How well do first-principles methods describe langbeinite Tl2Cd2(SO4)3?

Volume
- calculated, DFT (LDA): 13.99 Å³/atom
- calculated, r²SCAN0: 14.76 Å³/atom
- calculated, vdW-DF3-opt2: 14.56 Å³/atom
- calculated, revPBE: 16.46 Å³/atom
- calculated, hybrid DFT (HSE06): 15.34 Å³/atom
- calculated, DFT-PBE: 15.69 Å³/atom
- calculated, optB88-vdW: 14.73 Å³/atom
- calculated, rVV10: 14.79 Å³/atom
- calculated, DFT-PBEsol: 14.78 Å³/atom
- calculated, rev-vdW-DF2: 14.77 Å³/atom
- calculated, r²SCAN+D4: 14.39 Å³/atom
- calculated, DFT (r2SCAN): 14.83 Å³/atom
- calculated, vdW-DF-cx: 14.45 Å³/atom
- calculated, PBE0: 15.29 Å³/atom
- expt.: 14.69 Å³/atom (diffraction)
- expt.: 14.89 Å³/atom (295 K, diffraction)

C12
- calculated, vdW-DF-cx: 20.5 GPa
- calculated, r²SCAN+rVV10: 24.8 GPa
- calculated, optB86b-vdW: 21.6 GPa
- calculated, optB88-vdW: 18 GPa
- calculated, rVV10: 22.2 GPa
- calculated, SCAN: 24 GPa
- calculated, r²SCAN+D4: 17.4 GPa
- expt.: 30.6 GPa (I (cubic), single crystal, Brillouin scattering)

Lattice constant a
- calculated, BEEF-vdW: 10.66 Å
- calculated, revPBE: 10.77 Å
- calculated, DFT-PBEsol: 10.39 Å
- calculated, vdW-DF3-opt2: 10.34 Å
- calculated, r²SCAN0: 10.39 Å
- calculated, r²SCAN+D4: 10.3 Å
- calculated, hybrid DFT (HSE06): 10.52 Å
- calculated, DFT-PBE: 10.61 Å
- calculated, DFT (LDA): 10.21 Å
- calculated, PBE0: 10.51 Å
- calculated, optB88-vdW: 10.38 Å
- calculated, r²SCANh: 10.4 Å
- calculated, r²SCAN+rVV10: 10.25 Å
- calculated, DFT (r2SCAN): 10.4 Å
- expt.: 10.385 Å (langbeinite)
- expt.: 10.374 Å (diffraction)
- expt.: 10.421 Å (295 K, diffraction)

C11
- calculated, vdW-DF-cx: 63.8 GPa
- calculated, r²SCAN+D4: 64.7 GPa
- calculated, optB88-vdW: 62.7 GPa
- calculated, optB86b-vdW: 65.4 GPa
- calculated, SCAN: 76.4 GPa
- calculated, r²SCAN+rVV10: 71.5 GPa
- calculated, rVV10: 66.4 GPa
- expt.: 78 GPa (I (cubic), single crystal, Brillouin scattering)

C44
- calculated, SCAN: 17.2 GPa
- calculated, optB86b-vdW: 19.4 GPa
- calculated, rVV10: 19.1 GPa
- calculated, vdW-DF-cx: 19.6 GPa
- calculated, r²SCAN+rVV10: 21.9 GPa
- calculated, r²SCAN+D4: 21 GPa
- calculated, optB88-vdW: 18.4 GPa
- expt.: 19.5 GPa (I (cubic), single crystal, Brillouin scattering)